Calculated properties

With DFT-PBEsol, we obtain for PbSiGe2 in P3m1 a density of electronic states g(E) within roughly 0.2 eV on either side of the Fermi level of 0.142 states/eV per atom.
With revPBE, we obtain for CrTiCN in R3m a density of electronic states g(E) within roughly 0.2 eV on either side of the Fermi level of 0.547 states/eV per atom, a mean magnitude of the group velocity on the Fermi surface of 3.137 10⁵ m/s, a spin polarization P close to the Fermi level of 42.56 % and a maximum local spin moment of 2.269 μB.
Calculations on antiperovskite Mn3PdN with DFT-r2SCAN (remark: not the ground state) yield a density of electronic states g(E) within roughly 0.2 eV on either side of the Fermi level of 0.626 states/eV per atom, a spin polarization P close to the Fermi level of -67.79 % and a maximum local spin moment of 3.706 μB.
With PBE+D3, we obtain for AuTe2I in Pmma (+3% biaxial strain in the (010) plane) (remark: doubtful) a density of electronic states g(E) within roughly 0.2 eV on either side of the Fermi level of 0.133 states/eV per atom.
Calculations on B2 TiPt in Pm-3m (pressurized to 9 GPa) with DFT-r2SCAN yield a density of electronic states g(E) within roughly 0.2 eV on either side of the Fermi level of 1.265 states/eV per atom and a mean magnitude of the group velocity on the Fermi surface of 4.225 10⁵ m/s.
Calculations on Pt3PdGe2Si2 in Pm (pressurized to 2 GPa) with DFT (LDA) yield a density of electronic states g(E) within roughly 0.2 eV on either side of the Fermi level of 0.243 states/eV per atom.
Calculations on NbW3CN3 in P3m1 (in the VW3CN3 lattice) with DFT-PBE yield a density of electronic states g(E) within roughly 0.2 eV on either side of the Fermi level of 0.356 states/eV per atom.
With DFT-r2SCAN, we obtain for CoCu3 in Pmmm a density of electronic states g(E) within roughly 0.2 eV on either side of the Fermi level of 0.488 states/eV per atom, a mean magnitude of the group velocity on the Fermi surface of 4.756 10⁵ m/s, a spin polarization P close to the Fermi level of -43.67 % and a maximum local spin moment of 1.877 μB.
Calculations on 1T-TaS2 in P-3m1 (-0.5% uniaxial deformation along [1-100]) with DFT-PBEsol yield a density of electronic states g(E) within roughly 0.2 eV on either side of the Fermi level of 0.463 states/eV per atom and a mean magnitude of the group velocity on the Fermi surface of 5.634 10⁵ m/s.
Calculations on orthorhombic NiSi in Pnma (pressurized to 1.5 GPa) with DFT-PBE yield a density of electronic states g(E) within roughly 0.2 eV on either side of the Fermi level of 0.256 states/eV per atom.
With DFT-PBE, we obtain for C15 CaPd2 a density of electronic states g(E) within roughly 0.2 eV on either side of the Fermi level of 0.534 states/eV per atom.
Calculations on Nb3C2 in P63/mmc with DFT-PBEsol yield a density of electronic states g(E) within roughly 0.2 eV on either side of the Fermi level of 0.680 states/eV per atom.
With DFT-r2SCAN, we obtain for CoPd in R-3m a density of electronic states g(E) within roughly 0.2 eV on either side of the Fermi level of 1.009 states/eV per atom, a mean magnitude of the group velocity on the Fermi surface of 3.844 10⁵ m/s, a spin polarization P close to the Fermi level of -75.00 % and a maximum local spin moment of 2.072 μB. Measurements on CoPd (phase not stated) find an ordered moment of 1.97 μB (for Co, neutron diffraction).
With DFT-r2SCAN, we obtain for CoRh4Al5 in P4/m (pressurized to 20 GPa) a density of electronic states g(E) within roughly 0.2 eV on either side of the Fermi level of 0.242 states/eV per atom.
With DFT-r2SCAN, we obtain for KCeIrO4 in I4mm (remark: doubtful) a density of electronic states g(E) within roughly 0.2 eV on either side of the Fermi level of 0.483 states/eV per atom and a spin polarization P close to the Fermi level of 75.96 %.
With DFT-PBE, we obtain for Ga in Cmce (pressurized to 4 GPa) a density of electronic states g(E) within roughly 0.2 eV on either side of the Fermi level of 0.202 states/eV per atom and a mean magnitude of the group velocity on the Fermi surface of 7.802 10⁵ m/s.
Calculations on IrPdGe2 in Pmc21 with DFT (LDA) yield a density of electronic states g(E) within roughly 0.2 eV on either side of the Fermi level of 0.197 states/eV per atom.
With rev-vdW-DF2, we obtain for Ru2Br3I3 in Amm2 a density of electronic states g(E) within roughly 0.2 eV on either side of the Fermi level of 0.777 states/eV per atom.
With PW91, we obtain for Zr2NS in R-3m a density of electronic states g(E) within roughly 0.2 eV on either side of the Fermi level of 0.387 states/eV per atom and a mean magnitude of the group velocity on the Fermi surface of 5.661 10⁵ m/s.
Calculations on Tb3Al in Pm-3m (+1% uniaxial deformation along [111]) with rSCAN yield a density of electronic states g(E) within roughly 0.2 eV on either side of the Fermi level of 0.795 states/eV per atom, a mean magnitude of the group velocity on the Fermi surface of 2.217 10⁵ m/s, a spin polarization P close to the Fermi level of 6.90 % and a maximum local spin moment of 6.092 μB.
Calculations on Co in Im-3m with LAK yield a density of electronic states g(E) within roughly 0.2 eV on either side of the Fermi level of 0.809 states/eV per atom, a mean magnitude of the group velocity on the Fermi surface of 5.580 10⁵ m/s, a spin polarization P close to the Fermi level of -69.87 % and a maximum local spin moment of 1.981 μB. In the lab, Co (Im-3m) shows an ordered moment of 1.7 μB (film, for Co).
Calculations on Heusler MnCo2Si in Fm-3m (on the lattice of MnCo2Ge) with DFT-r2SCAN yield a density of electronic states g(E) within roughly 0.2 eV on either side of the Fermi level of 0.316 states/eV per atom, a mean magnitude of the group velocity on the Fermi surface of 5.279 10⁵ m/s, a spin polarization P close to the Fermi level of 90.67 % and a maximum local spin moment of 3.171 μB. When unstrained MnCo2Si (L21, Fm-3m) is measured, the ordered moment is 3.6 μB (for Mn).
Calculations on Pt2Cu3Al3 in P-6m2 with PW91 yield a density of electronic states g(E) within roughly 0.2 eV on either side of the Fermi level of 0.447 states/eV per atom.
With DFT-PBE, we obtain for La2NiCuSb4 in P-4m2 a density of electronic states g(E) within roughly 0.2 eV on either side of the Fermi level of 0.421 states/eV per atom.
With DFT-PBEsol, we obtain for Hf2MoN3 in P-3m1 (in the Ti2MoN3 lattice) a density of electronic states g(E) within roughly 0.2 eV on either side of the Fermi level of 0.361 states/eV per atom.
With DFT-PBEsol, we obtain for AuBi3 in P4/mmm (pressurized to 3 GPa) a density of electronic states g(E) within roughly 0.2 eV on either side of the Fermi level of 0.454 states/eV per atom and a mean magnitude of the group velocity on the Fermi surface of 11.13 10⁵ m/s.
With DFT-PBEsol, we obtain for CsMoO3 in Pm-3m (in the CsMoF3 lattice) a density of electronic states g(E) within roughly 0.2 eV on either side of the Fermi level of 0.306 states/eV per atom and a maximum local spin moment of 0.000 μB.
With DFT (LDA), we obtain for Ag5CuSn2 in Pmm2 a density of electronic states g(E) within roughly 0.2 eV on either side of the Fermi level of 0.293 states/eV per atom.
Calculations on CoZnTe2 in P-3m1 with DFT-PBEsol yield a density of electronic states g(E) within roughly 0.2 eV on either side of the Fermi level of 0.694 states/eV per atom and a mean magnitude of the group velocity on the Fermi surface of 4.396 10⁵ m/s.
Calculations on AlCu in Pm-3m (pressurized to 4 GPa) with AM05 yield a density of electronic states g(E) within roughly 0.2 eV on either side of the Fermi level of 0.299 states/eV per atom.
Calculations on TiS2 in P-3m1 (-2.4% biaxial strain in the (0001) plane) with r2SCAN+rVV10 yield a density of electronic states g(E) within roughly 0.2 eV on either side of the Fermi level of 0.101 states/eV per atom, an E_strained − E_unstrained of 13.83 meV per atom and a mean biaxial stress (tension positive) of -4.570 GPa.
With AM05, we obtain for Fe2Pt3Ni3 in P-4m2 (-3% biaxial strain in the (001) plane) a density of electronic states g(E) within roughly 0.2 eV on either side of the Fermi level of 0.859 states/eV per atom, a spin polarization P close to the Fermi level of -52.38 % and a maximum local spin moment of 3.022 μB.